DFT results

According to CHGNet 0.3.0 (machine-learned potential), rutile germanium oxide (space group #136) has a bulk modulus K of 185 GPa. Measurements on it find a bulk modulus of 258 GPa (argutite, isothermal).

According to PET-OMat-S (machine-learned potential), In5GaSb6 (space group P3m1) has a bulk modulus K of 39 GPa.

According to SevenNet-0 (machine-learned potential), intermetallic TaNb3Co12 (space group #25) has a bulk modulus K of 200 GPa.

At the PBE+D3(BJ) level, indium(II) telluride (space group #160) shows a bulk modulus K of 24 GPa. In the lab, InTe (I4/mcm) shows a bulk modulus of 28.7 GPa (high-pressure diffraction).

According to PET-OMat-S (machine-learned potential), BiGa2AlP4 (space group Pm) has a bulk modulus K of 51 GPa.

At the PET-OMat-S (machine-learned potential) level, Ti2NbMoSi8 (titanium niobium molybdenum silicide) (space group #25) shows a bulk modulus K of 144 GPa.

At the MS2 level, gallium(III) antimonide-I shows a bulk modulus K of 55 GPa. In experiments on it, the bulk modulus is 56.1 GPa (4-coordinated).

At the PET-OMAD-S (machine-learned potential) level, GaVC2 (gallium vanadium carbide) (space group #156) shows a bulk modulus K of 167 GPa.

According to PET-OMat-S (machine-learned potential), HgMnTe2 (mercury manganese telluride) (space group #160) (remark: not the ground state) has a bulk modulus K of 35 GPa.

According to SCAN, titanium (space group #225) has a bulk modulus K of 114 GPa. In the lab, Ti (P63/mmc) shows a bulk modulus of 110 GPa (polycrystal, 99.0% Ti, annealed bar).

According to DFT-LDA, SnGeSeTe (space group #160) has a bulk modulus K of 46 GPa.

According to PET-OMAD-S (machine-learned potential), Ta3WC2N2 (space group #8) has a bulk modulus K of 320 GPa.

According to DFT (PBEsol), InGaNSb (space group R3m) has a bulk modulus K of 71 GPa.

According to MACE-MPA-0 (machine-learned potential), TaWNbAsP2 (space group #8) has a bulk modulus K of 238 GPa.

At the PET-OMat-S (machine-learned potential) level, MnFeNi6 (space group Fm-3m) shows a bulk modulus K of 185 GPa.

At the DFT (PBEsol) level, MgAlSe2I (space group #10) shows a bulk modulus K of 34 GPa.

According to PET-OMat-S (machine-learned potential), SbNi2AlO6 (space group #146) has a bulk modulus K of 187 GPa.

At the SevenNet-0 (machine-learned potential) level, intermetallic Ag2In3 (space group #12) shows a bulk modulus K of 50 GPa.

According to PET-OMat-S (machine-learned potential), MgNiCr4O8 (magnesium nickel chromium oxide) (space group #216) has a bulk modulus K of 169 GPa.

At the DFT (PBEsol) level, In3AlO6 (space group R3) shows a bulk modulus K of 173 GPa.

At the MACE-MPA-0 (machine-learned potential) level, BaSrRu2O6 (barium strontium ruthenium oxide) (space group #123) shows a bulk modulus K of 165 GPa.

At the EAM (force field) level, hcp metallic silver (hcp (A3) input geometry) shows a bulk modulus K of 103 GPa. In the lab, Ag (fcc, Fm-3m) shows a bulk modulus of 104 GPa.

According to EAM (force field), CoCu3Al5 (space group P2/m) has a bulk modulus K of 93 GPa.

At the PET-OMat-S+D3(BJ) (machine-learned potential) level, Al3As2Sb (space group #21) shows a bulk modulus K of 66 GPa.

At the PET-OMat-S (machine-learned potential) level, Sc4Al3N7 (scandium aluminum nitride) (space group #12) shows a bulk modulus K of 206 GPa.

According to DFT (PBEsol), α-caesium tin iodide (space group #221) has a bulk modulus K of 18 GPa.

According to PET-OMAD-S (machine-learned potential), WTa3N4 (tungsten tantalum nitride) (space group #164) has a bulk modulus K of 333 GPa.

At the MACE-MPA-0 (machine-learned potential) level, HfZrNb2N4 (space group Pmmm) shows a bulk modulus K of 272 GPa.

According to PET-MAD-S 1.6 (machine-learned potential), LiAsSe2 (space group #123) has a bulk modulus K of 62 GPa.

At the MACE-MPA-0 (machine-learned potential) level, intermetallic BaAuBi (space group #194) (at the lattice parameters of BaAgBi) shows a bulk modulus K of 34 GPa.

According to MACE-MPA-0 (machine-learned potential), intermetallic ScTaAg2Ga2 (space group #26) has a bulk modulus K of 118 GPa.

At the MACE-MPA-0 (machine-learned potential) level, InAlSe3 (indium aluminum selenide) (space group #161) shows a bulk modulus K of 61 GPa.